Computed values

CeAg2In [P4_2/mmc]
functional: PET-OMat-S (machine-learned potential)
mean atomic volume: 23.8 Å³ per atom
experimental value: CeAg2In (Fm-3m): volume 22.45 Å³/atom (diffraction)

Hf2GaC [R3m], pressure: 2 GPa
functional: r2SCAN
mean atomic volume: 16.0 Å³ per atom

Na2SrSnSe4 [I-42m]
functional: PBEsol
mean atomic volume: 28.3 Å³ per atom

Ti3Co5 [Cmmm]
functional: PBEsol
mean atomic volume: 11.8 Å³ per atom

Pb5S2I6 [C2/m]
functional: r2SCAN+rVV10
mean atomic volume: 35.9 Å³ per atom
experimental value: volume 35.26 Å³/atom (diffraction)

CsK2AsO4 [I-42m], -1% uniaxial strain parallel to [110]
functional: PBEsol
mean atomic volume: 20.0 Å³ per atom

Lu4Sn3GeO14 [R-3m]
functional: MACE-MPA-0 (machine-learned potential)
mean atomic volume: 12.2 Å³ per atom

TiCoNiZn [F-43m]
functional: HSE06
mean atomic volume: 12.1 Å³ per atom